{"compound": "WTi3Si2Ge2", "space_group": "#25", "method": "GGA-PBE", "V/N [Å^3/atom]": 15.7}
{"compound": "SnSiO4", "space_group": "#65", "method": "GGA-PBE", "remark": "doubtful; without LO-TO splitting", "top zone-centre optical mode [cm⁻¹]": 804}
{"compound": "CaAl2TiO6", "space_group": "#123", "method": "MACE-MPA-0 (machine-learned potential)", "V/N [Å^3/atom]": 9.8}
{"compound": "Ta2WTiO8", "space_group": "#6", "method": "PW91", "V/N [Å^3/atom]": 11.5}
{"compound": "IrNi3Si4", "space_group": "#9", "system": "uniaxial [001] strain of +0.8%", "method": "GFN1-xTB (tight binding)", "V/N [Å^3/atom]": 14.3}
{"compound": "SrPbTi2O6", "space_group": "#123", "system": "uniaxial [001] strain of -1%", "method": "GGA-PBE", "cell length a [Å]": 3.962, "c [Å]": 7.831, "density [g/cm^3]": 6.571, "average nearest-neighbor distance [Å]": 2.129, "shortest Pb–neighbor distance in the first coordination shell [Å]": 2.802, "longest Pb bond length in the first coordination shell [Å]": 2.814}
{"compound": "PtHgSi", "space_group": "#216", "method": "optB88-vdW", "DOS near E_F (about ±0.2 eV) [states/eV per atom]": 0.462, "Fermi velocity averaged over the Fermi surface [10⁵ m/s]": 8.378}
{"compound": "CdZn3S4", "space_group": "#156", "system": "uniaxial [1-100] strain of -2.4%", "method": "GGA-PBEsol", "harmonic average of the effective mass of holes over crystal directions [m_e]": 0.475, "elastic strain energy [meV/atom]": 2.885, "stress along the uniaxial loading direction (positive for tension) [GPa]": -1.850}
{"compound": "ZrGeO4", "space_group": "I41/a", "method": "SevenNet-l3i5 (machine-learned potential)", "V/N [Å^3/atom]": 10.8, "experimental value": "volume = 10.41 Å³/atom (diffraction)"}
{"compound": "W2MoReSe8", "space_group": "#156", "system": "uniaxial [1-100] strain of -2%", "method": "PBE+D3(BJ)", "V/N [Å^3/atom]": 19.4}
{"compound": "Bi2Te2S", "space_group": "#166", "method": "r2SCAN+rVV10", "remark": "without LO-TO splitting", "top zone-centre optical mode [cm⁻¹]": 202}
{"compound": "SiGe", "space_group": "Cm", "method": "GGA-PBE", "formation energy from the elements [eV atom⁻¹]": 0.02}